{"formula": "BiSbSeTe2", "sg": "R3m", "case": "2D sheet, 2 ML", "xc": "r2SCAN+rVV10", "calculated smallest direct gap [eV]": 0.622}
{"formula": "(11-20) CrMo3C2N2 surface", "sg": "P-6m2", "case": "7.1 Å thick film", "xc": "r²SCAN", "remark": "doubtful: it includes the strain energy of another functional's geometry", "surface energy [J/m2]": 2.9}
{"formula": "Sc3Al2N5", "sg": "Immm", "case": "(010) surface, 6.6 Å film", "xc": "PBEsol", "calculated band gap [eV]": 0.8}
{"formula": "LaIrGe3", "sg": "I4mm", "case": "point defect Si(Ge) (4-fold site), 6.67% Si doping", "xc": "r²SCAN", "lattice constant a [Å]": 4.439, "lattice constant c [Å]": 10.08, "mean distance from the doped site to its 4 nearest neighbours [Å]": 2.540, "change in volume per atom [%]": -0.609}
{"formula": "Ga3PSb2", "sg": "Imm2", "case": "(100) surface, 4.2 Å film", "xc": "r²SCAN", "electron affinity [eV]": 3.8}
{"formula": "Pd4Pt2Ge3", "sg": "Amm2", "xc": "r²SCAN", "density [g/cm³]": 12.48, "mean distance to the nearest neighbour [Å]": 2.516, "lattice constant a [Å]": 3.624, "lattice constant b [Å]": 11.47, "lattice constant c [Å]": 6.613, "mean distance from Pt to its 10 nearest neighbours [Å]": 2.758}
{"formula": "cuprite (Cu2O)", "case": "point defect Zn(Cu), 1 in every 16 substituted", "xc": "BLYP", "remark": "doubtful: it includes the strain energy of another functional's geometry", "substitution energy [eV]": -0.2}
{"formula": "Ga5Sb2P2As", "sg": "P1", "xc": "revPBE", "calculated band gap [eV]": 0.5}
{"formula": "Hf2SnSiO8", "sg": "I-4m2", "case": "B substituting for Si, 1 in 4", "xc": "PBEsol", "net spin moment of the cell [μB]": 0.999, "largest spin moment on one atom [μB]": 0.105}
{"formula": "ordered AlP0.5Sb0.5", "sg": "Cm", "xc": "revPBE+D3", "volume [Å³/atom]": 25}
{"formula": "Y2Sc2InN5", "sg": "I4/mmm", "case": "point defect C(N) (next to 5 Sc and 1 Y), 20% C doping", "xc": "LDA (VWN)", "remark": "doubtful", "net spin moment of the cell [μB]": 0.395, "largest spin moment on one atom [μB]": 0.177}
{"formula": "(11-20) ilmenite CdSnO3 surface", "sg": "R-3", "case": "11.0 Å thick film", "xc": "r²SCAN", "ionization potential [eV]": 7.1}
{"formula": "L12 LuGa3", "xc": "PBE", "lattice constant a [Å]": 4.221, "density [g/cm³]": 8.483, "mean distance to the nearest neighbour [Å]": 2.985, "shortest distance between two atoms [Å]": 2.985, "measured": "a = 4.19 Å (cubic AuCu3-type, powder X-ray diffraction)"}
{"formula": "Ga2AlSb3", "sg": "Pm", "case": "neutral point defect V(Al) (site 2 of 2), 24 atoms per supercell, pure elements as reference", "xc": "r²SCAN", "remark": "doubtful", "formation energy [eV]": 2.5}
{"formula": "LaPd2Ge2", "sg": "I4/mmm", "xc": "rev-vdW-DF2", "density of states within about 0.4 eV of the Fermi level [states/eV per atom]": 0.562}
{"formula": "theta-Al2O3", "sg": "C2/m", "case": "(100) surface, 11.6 Å film", "xc": "PBE", "surface energy [J/m2]": 0.6, "measured": "Al2O3 (phase not stated): mean surface energy 0.9 J/m²"}
{"formula": "Be6TeSe5", "sg": "Cm", "xc": "GFN1-xTB (tight binding)", "shear modulus (Hill average) [GPa]": 66.38, "Young's modulus (Hill average) [GPa]": 158.6, "highest zone-centre vibration of the computed cell [cm⁻¹]": 676.7, "energy of mixing from BeSe and BeTe in the F-43m structure [meV/atom]": 23.20, "Poisson's ratio (Hill average)": 0.195, "longitudinal speed of sound in a polycrystal [km/s]": 6.249}
{"formula": "Al3As2Sb", "sg": "Imm2", "xc": "PBEsol", "calculated smallest direct gap [eV]": 0.975}
{"formula": "ordered Sb2S1.5Te1.5", "sg": "C2/m", "xc": "PBE", "volume [Å³/atom]": 31}
{"formula": "Sc2InGaO6", "sg": "R3", "xc": "LDA", "remark": "doubtful: it includes the strain energy of another functional's geometry", "formation energy [eV/atom]": -2.9}
{"formula": "Sn2TiSiO8", "sg": "Pm", "xc": "MACE-MPA-0 (machine-learned potential)", "shear modulus (Hill average) [GPa]": 102.3, "Young's modulus (Hill average) [GPa]": 261.6, "highest zone-centre vibration of the computed cell [cm⁻¹]": 805.0}
{"formula": "TiVGe4", "sg": "F222", "xc": "r²SCAN", "volume [Å³/atom]": 15}
{"formula": "(111) α-Fe surface", "case": "5.6 Å thick film", "xc": "LDA", "density of states within about 0.2 eV of the Fermi level [states/eV per atom]": 1.622, "spin polarisation near the Fermi level [%]": 16.05, "largest spin moment on one atom [μB]": 2.585}
{"formula": "InAl5N6", "sg": "Pm", "xc": "PBE", "remark": "doubtful", "hole mass (harmonic mean over directions) [m_e]": 1.223}